Calculated properties

Crystal & Symmetry & Case & Functional & Result & experiment \\
\hline
Sr2AlNbO6 & Fm-3m & -0.5% biaxial strain in the (110) plane & r2SCAN & static permittivity 24.8 & unstrained Sr2AlNbO6 (Fm-3m): static permittivity 18.7 (polycrystal, 90 K, capacitance bridge) \\
Mg$_4$Pd$_2$GaAl & P$\bar{6}$m2 & - & optB86b-vdW & volume 18.0 Å³/atom & - \\